Computed values

Task: estimate the RPBE result for ordered Hf0.75Zr0.25C (100) (No. 221).
Answer: adsorption energy of N by RPBE 0.06 eV

Task: estimate the r2SCAN+rVV10 result for LaNbGe3 (No. 194).
Answer: formation energy -0.70 eV/atom

Q: What does HSE06+D3 give for AsSeO4F3 (No. 19)?
A: The calculated least direct gap is 4.86 eV, the density is 3.71 g/cm³ and the energy above competing phases is 62 meV/atom.

Task: estimate the r2SCAN+rVV10 result for CuHg3Cd8Te12 (No. 1).
Answer: density 6.37 g/cm³, energy above competing phases 23 meV/atom, cohesive energy 2.33 eV/atom and states at Fermi level 0.29 per eV per atom

Task: estimate the r2SCAN+rVV10 result for α-cupric hypophosphite.
Answer: density 2.85 g/cm³, energy above competing phases 176 meV/atom and cohesive energy 3.95 eV/atom

Q: What does DFT (PBEsol) give for LaAuSb2 (No. 129)?
A: The density is 9.51 g/cm³, the energy above competing phases is 18 meV/atom and the states at Fermi level is 0.36 per eV per atom.

Task: estimate the r2SCAN meta-GGA result for Hf15RuO32 (No. 1).
Answer: shear modulus 110 GPa and Young's modulus 278 GPa

Q: What does r2SCAN meta-GGA give for Ti4NbNi4P4 (No. 87)?
A: The net magnetic moment is 0.00 μB/atom.

Q: What does HSE06 hybrid DFT give for Mg3ZnTe4 (I-42m)?
A: The calculated band gap is 2.93 eV.

Task: estimate the r2SCAN meta-GGA result for Ca2In2O5 (No. 62).
Answer: electronic permittivity by r2SCAN 3.90

Q: What does r2SCAN+rVV10 give for wurtzite-derived beta-copper gallium oxide?
A: The density is 5.87 g/cm³, the energy above competing phases is 185 meV/atom and the cohesive energy is 4.58 eV/atom.
When CuGaO2 (R-3m) is measured, the density is 6.034 g/cm³ (X-ray).

Task: estimate the r2SCAN meta-GGA result for Mn16Rh15AuSi16 (Cm).
Answer: net magnetic moment 1.27 μB/atom

Q: What does r2SCAN meta-GGA give for Ti4CoBi2 (No. 140)?
A: The bulk modulus is 86 GPa.

Task: estimate the DD-r2SCANH with spin-orbit coupling result for AgCd2AlTe4 (No. 121).
Answer: calculated band gap 1.89 eV

Q: What does r2SCAN meta-GGA give for B2 TiOs (110) (No. 221)?
A: The surface energy is 3.18 J/m2.

Task: estimate the r2SCAN meta-GGA result for Sc3Ga (P63/mmc).
Answer: shear modulus 42 GPa and Young's modulus 106 GPa

Task: estimate the r2SCAN+rVV10, for its lowest face result for Pr2Zn2I (P-6m2).
Answer: surface energy 0.53 J/m² and work function 3.52 eV

Task: estimate the r2SCAN meta-GGA result for ζ′-Ag2Ga (11-21).
Answer: adsorption energy of H by r2SCAN 0.24 eV, adsorption energy of OOH by r2SCAN 3.315 eV and adsorption energy of H less that of OOH by r2SCAN -3.08 eV

Q: What does r2SCAN+rVV10 give for Ba12Si3O5 (No. 230) (remark: the magnetic order is undecided)?
A: The largest atomic moment is 0.02 μB, the magnetisation is 0.02 T and the size of the spin polarisation at Fermi level is 60 %.

Q: What does r2SCAN meta-GGA give for CsCl-type HfCo?
A: The largest atomic moment is 1.44 μB, the magnetisation is 0.36 T, the size of the spin polarisation at Fermi level is 64 % and the lead of parallel spins over the best other order is 35 meV per magnetic atom.

Q: What does r2SCAN meta-GGA give for Zr5Ir3 (No. 178)?
A: The volume is 19.5 Å³/atom.
In experiments on it, the volume is 20.09 Å³/atom (diffraction).

Q: What does derived from a search for surface states (r2SCAN+rVV10) give for chalcopyrite zinc silicon arsenide (No. 122) (remark: may differ on a face or cut of like energy)?
A: The share of the crystal's semilocal gap that the face keeps is 48 %.

Q: What does r2SCAN meta-GGA give for BaRu3O9 (11-1) (No. 11)?
A: The work function is 5.80 eV.

Q: What does r2SCAN+rVV10 give for Ca3Ag3Zn8 (No. 71)?
A: The bulk modulus is 69 GPa.